According to r²SCAN, LiScSe2 in P-3m1 has a mean lattice thermal conductivity at 300 K of 3.380 W/(m K), a lattice thermal conductivity across the c axis at 300 K of 4.253 W/(m K), a lattice thermal conductivity along the c axis at 300 K of 1.632 W/(m K) and a mean lattice thermal conductivity at 300 K with a single isotope of each element of 3.433 W/(m K).

According to mBJ, ordered Mg0.5Hg0.5S in Cm has a calculated smallest direct gap of 2.155 eV.

At the HSE level, ReSSe in P-3m1 shows a calculated band gap of 0.00 eV. Experiment gives ReSSe (alloy, P-1) an optical gap of 1.39 eV (exciton peak in optical absorption).

At the optB86b-vdW level, In2Mg2O5 in R3m (-1.5% uniaxial deformation along [0001]) shows a calculated band gap of 1.48 eV.

At the HSE level, B20 RuGe in P213 (-3% uniaxial strain along [001], other dimensions held) (remark: doubtful) shows a calculated smallest direct gap of 0.587 eV. Experimentally, unstrained RuGe (B20 cubic, P213) has a band gap of 0.15 eV (ceramic, electrical resistivity).

At the LDA level, AgPdS4V2 in P-3m1 shows a density of states within about 0.2 eV of the Fermi level of 0.432 states/eV per atom.

According to r²SCAN, CuNTi2Zr in P4/mmm has a density of states within about 0.2 eV of the Fermi level of 0.712 states/eV per atom.

According to HSE, ordered Sn0.6Si0.3Ge0.1 in R3m has a calculated band gap of 0.16 eV.